Ga1 Re1 Si1 [P4/nmm] was studied in r²SCAN, where its cell volume per atom equals 13.6 Å³/atom.
Within GGA-PBEsol, Co5 Fe1 [P4/mmm] is found to have a cell volume per atom of 10.6 Å³/atom.
Br4 Pb6 Se1 Te3 [P1] was studied in GGA-PBEsol, where its cell volume per atom equals 35.5 Å³/atom.
Within CHGNet 0.3.0+D3(BJ) (machine-learned potential), vacancy-ordered double perovskite rubidium hexabromopalladate is found to have a cell volume per atom of 29.9 Å³/atom. In the lab, Rb2PdBr6 (Fm-3m) shows a volume of 27.94 Å³/atom (diffraction).
Within PET-OMat-S (machine-learned potential), As1 Au1 Ba2 [Fm-3m] is found to have a cell volume per atom of 32.8 Å³/atom.
Within r²SCAN+D4, Au5 Cu6 Zn1 [Immm] is found to have a cell volume per atom of 14.1 Å³/atom.
Within PET-OMat-S (machine-learned potential), Ir1 Ni1 Y2 Zn1 [Imm2] is found to have a cell volume per atom of 19.5 Å³/atom.
tricopper silicide [Pm-3m] was studied in GGA-PBEsol, where its cell volume per atom equals 11.7 Å³/atom.
Within PET-OMAD-S (machine-learned potential), Hf1 N6 Y5 [C2/m] is found to have a cell volume per atom of 13.6 Å³/atom.
Within PET-OMat-S (machine-learned potential), K3 Nb1 Se2 Te2 [Fmm2] is found to have a cell volume per atom of 37.8 Å³/atom.
Al3 Cu2 [Fmmm] was studied in HSE06, where its cell volume per atom equals 14.2 Å³/atom.
Within LAK, half-Heusler HfRhAs is found to have a cell volume per atom of 18.9 Å³/atom.
ZnSnGeO5 [C2/c] was studied in GGA-PBEsol, where its cell volume per atom equals 13.1 Å³/atom.
Within PET-OMAD-S (machine-learned potential), thallium(I) telluride [Cmcm] is found to have a cell volume per atom of 34.5 Å³/atom. Experiment gives Tl2Te (C2/c) a volume of 32.68 Å³/atom (293 K, diffraction).
Hf6 In2 N1 [Fm-3m] was studied in GGA-PBEsol, where its cell volume per atom equals 19.0 Å³/atom.
Au1 Si1 Y1 [Cmc21] was studied in SCAN+rVV10, where its cell volume per atom equals 20.3 Å³/atom. In experiments on Au1 Si1 Y1 (P63mc), the volume is 20.03 Å³/atom (diffraction).